With PBEsol, we obtain for SrLaAuSTe2 (No. 63) (remark: without LO-TO splitting) a top zone-centre optical mode of 240 cm^-1. With BEEF-vdW, we obtain for a neutral Sb interstitial in LaYAsSb (R3m) (28-atom cell, from the pure elements) (remark: doubtful: it includes the strain energy of another functional's geometry) a formation enthalpy of 2.7 eV. Calculations on Ba substituting for Fr in Fr2AgAsBr6 (Fm-3m) (1 in 8) with MS-PBEl (remark: doubtful: it includes the strain energy of another functional's geometry) yield a ΔE_sub of -1.6 eV. With PBEsol, we obtain for Hf3N4 (No. 12) a cell volume per atom of 13 Å^3/atom. Measurements on Hf3N4 (I-43d) find a volume of 10.75 Å³/atom (diffraction). With WC, we obtain for the neutral point defect Nb_Ge (next to 8 Ge, 2 Nb, 1 Si and 3 Ti) in Ti3NbGe5Si3 (No. 3) (36-atom cell, from the pure elements) (remark: doubtful: it includes the strain energy of another functional's geometry) a formation enthalpy of 1.4 eV. With r2SCAN, we obtain for the Ti2In5(100) surface (No. 127) (9.9 Å film) an average nearest-neighbour interatomic distance of 2.901 angstrom, a film thickness t from the outermost nuclear positions of 9.208 angstrom and a min. internuclear distance of 2.847 angstrom. With HSE06, we obtain for the neutral point defect V_La in LaMn2BSi2 (No. 123) (24-atom cell, from the pure elements) (remark: doubtful: it includes the strain energy of another functional's geometry) a formation enthalpy of 4.7 eV. With revTPSS, we obtain for TiAlPt10P2 (I4/mmm) a density of states within about 0.4 eV of the Fermi energy of 0.433 states/eV per atom. With r2SCAN, we obtain for the neutral point defect V_Ba (11-fold site) in Ba2TiSe4 (No. 11) (28-atom cell, from the pure elements) a formation enthalpy of 7.4 eV. With PBEsol, we obtain for the Ba5SnS6(010) surface (No. 12) (19.9 Å film) a surface energy σ of 0.6 J m⁻². With PET-OMat-S (machine-learned potential), we obtain for the point defect S_Se (site 1 of 8) in TlSbSe2 (No. 1) (1 in 16) a ΔE_sub of 0.0 eV. Calculations on B2 PtAl (Pm-3m) with MACE-MPA-0 (machine-learned potential) yield an elastic stiffness constant C11 of 141.7 GPa, an elastic stiffness constant C12 of 204.6 GPa and an elastic stiffness constant C44 of 71.81 GPa. With HSE06, we obtain for α-Ti3C2Si a density of states within about 0.4 eV of the Fermi energy of 0.250 states/eV per atom. Calculations on a (100) film of Sc2PdSi2 (about 13 Å thick (on the ordered crystal's own axes), with Lu for the outermost Sc) with r2SCAN yield a calculated VBM–CBM gap of 0.0 eV. Calculations on ordered HgAl2.5In1.5Sb4Te (No. 6) with r2SCAN yield a conduction-band effective mass of 0.06 mₑ. With N12, we obtain for HfTi2Si2 (No. 127) a density of states within about 0.2 eV of the Fermi energy of 0.805 states/eV per atom. Calculations on YSeS (No. 1) with r2SCAN yield a Debye temperature from elastic wave velocities of 289.5 K. With HSE06+D3, we obtain for ordered InSe0.75S0.25 (No. 6) a calculated smallest valence-to-conduction band gap at the same k-point of 1.352 eV. Calculations on NbCl4 (No. 12) with PET-MAD-S 1.6 (machine-learned potential) (remark: doubtful: it includes the strain energy of another functional's geometry) yield a formation energy from the elements of -1.6 eV atom⁻¹. As measured, it has a formation enthalpy of -694.5 kJ/mol (298 K). With HSE12s+SOC, we obtain for the BaCaZnP2(100) surface (No. 36) (8.3 Å film) a calculated smallest valence-to-conduction band gap at the same k-point of 1.401 eV. Calculations on ordered CaRhSn0.25Si0.5Ge0.25N (No. 6) with HSE06 yield a cell volume per atom of 17 Å^3/atom. With PBEsol, we obtain for the point defect Pb_Zr in WC-type ZrTe (1 in 18) a ΔE_sub of 3.2 eV. With r2SCAN+D3(BJ)-ATM, we obtain for ordered Sc0.5In0.5N (No. 156) a hole effective mass (harmonic mean over directions) of 0.557 mₑ. Calculations on the neutral point defect V_Ge (site 1 of 3) in Y2Pt3CuGe4 (No. 115) (30-atom cell) with r2SCAN yield a density of states within about 0.4 eV of the Fermi energy of 0.414 states/eV per atom. Calculations on NdScGe (No. 139) with r2SCAN yield a formation energy from the elements of -0.8 eV atom⁻¹. With HSE06, we obtain for the neutral point defect V_B in Li2BF5 (No. 141) (32-atom cell) (remark: doubtful: the cell, or its vacuum, may be too small for this result) a calculated largest spacing between adjacent energy levels near the Fermi level of 6.810 eV, a calculated HOMO-LUMO gap of 0.000 eV, a net spin magnetic moment per cell of 1 Bohr magnetons and a largest atomic spin magnetic moment of 0.345 Bohr magnetons. Calculations on RbAuC2 (No. 123) with optB88-vdW (remark: doubtful: it includes the strain energy of another functional's geometry) yield a formation energy from the elements of 0.1 eV atom⁻¹. Calculations on Li2AlGaSeTe3 (P1) with HSE06 yield a hole effective mass (harmonic mean over directions) of 0.444 mₑ and an E_mix (ref. Li2Al2SeTe3 and Li2Ga2SeTe3, both C2) of 0.456 meV atom⁻¹. Calculations on the Ir6Zn5Ge(010) surface (No. 65) (12.7 Å film) with r2SCAN yield an average nearest-neighbour interatomic distance of 2.557 angstrom, a film thickness t from the outermost nuclear positions of 11.07 angstrom and a min. internuclear distance of 2.499 angstrom. Calculations on a sheet of OsOF3 (No. 63) (2 layers) with r2SCAN+D3(BJ) yield an average nearest-neighbour interatomic distance of 1.873 angstrom, a thickness between the outermost atoms of 7.774 angstrom and an average interlayer distance d of 4.050 angstrom. Calculations on the (100) surface of RuRhNi2 (I-4m2) (7.2 Å film) with HSE06 yield a calculated VBM–CBM gap of 0.0 eV. With HSE06, we obtain for PbSnS2 (P-1) a calculated HOMO-LUMO gap of 0.157 eV.